{"formula": "strontium gallate (SrGa2O4)", "sg": "P2_1", "xc": "DFT (PBEsol)", "remark": "without LO-TO splitting", "top optical phonon [cm-1]": 763}
{"formula": "SrCa2NAs", "sg": "P4/mmm", "xc": "DFT (PBEsol)", "remark": "without LO-TO splitting", "top optical phonon [cm-1]": 336}
{"formula": "CaLaPdCu", "sg": "Amm2", "xc": "MACE-MPA-0 (machine-learned potential)", "remark": "without LO-TO splitting", "top optical phonon [cm-1]": 155}
{"formula": "C5 Mo1 Nb1 W3", "sg": "P3m1", "xc": "PET-OMat-S (machine-learned potential)", "remark": "without LO-TO splitting", "top optical phonon [cm-1]": 733}
{"formula": "beryllium selenide (BeSe)", "sg": "P4_2/mnm", "experimental value": "BeSe (F-43m): highest zone-centre phonon 501 cm⁻¹ (film, Raman scattering)", "xc": "DFT (PBEsol)", "remark": "without LO-TO splitting", "top optical phonon [cm-1]": 566}
{"formula": "As2 Ca1 Zn2", "sg": "P-3m1", "xc": "DFT (PBEsol)", "remark": "without LO-TO splitting", "top optical phonon [cm-1]": 215}
{"formula": "Ge2 Ni1 Sn1 Sr1", "sg": "I4mm", "xc": "MACE-MPA-0 (machine-learned potential)", "remark": "without LO-TO splitting", "top optical phonon [cm-1]": 213}
{"formula": "La2 Mg2 Pd1", "sg": "I4/mmm", "case": "+1.5% (001) biaxial strain", "xc": "DFT (PBEsol)", "remark": "without LO-TO splitting", "top optical phonon [cm-1]": 211}